Bi₂PbHfO₆ (space group Pmm2) by PBE0 → theoretical direct gap Eg,dir 2.787 eV
GaAlNP (space group Pmc21), -0.75% biaxial strain in the (001) plane by HSE06@PBE → theoretical direct gap Eg,dir 1.110 eV
NdIr₃B₂ (space group P6/mmm) by DFT-PBEsol → lattice parameter along the a axis 5.627 Å, c lattice constant 2.909 Å, volumetric mass density 15.46 g/cm^3, average nearest-neighbor distance 2.302 Å, shortest B–X distance (X in the first shell) 2.180 Å, maximum distance from B to its first-shell neighbors 2.180 Å
InLiO (space group P4/mmm) by DFT-PBEsol (remark: without LO-TO splitting) → ω_max(Γ) 368 cm⁻¹
FeCoB2 (space group Pmc21) by MACE-MPA-0 (machine-learned potential) → volume 7.7 Å³/atom
TiMoGe₂ (space group P-6m2) by optB88-vdW → volume 16.5 Å³/atom
ordered PdGe₀.₁₂₅Si₀.₈₇₅ (space group Cm) by DFT-PBEsol → average distance from the Pd site to its 10 nearest neighbors 2.660 Å
zirconium(IV) chloride (ZrCl₄) (space group P2/c) by PBE+D3(BJ) → shortest Zr–X distance (X in the first shell) 2.325 Å, maximum distance from Zr to its first-shell neighbors 2.678 Å
LiAgCuSe₂ (space group C2/m) by DFT-PBEsol → heat of formation -0.20 eV per atom
K₂PdO₂ (space group Immm) by DFT-PBEsol → lattice parameter along the a axis 3.146 Å, b 5.274 Å, c lattice constant 10.18 Å, volumetric mass density 4.258 g/cm^3, average nearest-neighbor distance 2.258 Å; vs expt.: a = 8.523, b = 6.089, c = 3.119 Å (X-ray diffraction, on the paper's own axes), density = 4.436 g/cm³ (X-ray density, X-ray diffraction)
ordered In₀.₅Ga₀.₅P (space group P3m1), -2.4% equibiaxial strain in (0001) by GW (G₀W₀@LDA) → theoretical direct gap Eg,dir 1.462 eV; vs expt.: unstrained In0.5Ga0.5P (alloy, F-43m): band gap = 1.9 eV (298 K, direct, random alloy (disordered Ga/In))
Ca2TaTiO6 (space group Fm-3m) by MACE-MPA-0 (machine-learned potential) → Hill-averaged shear modulus GH 75.78 GPa, Young's modulus (Voigt–Reuss–Hill average) 199.4 GPa, C11 342.4 GPa, C12 99.25 GPa, C44 54.69 GPa, VRH Poisson's ratio 0.316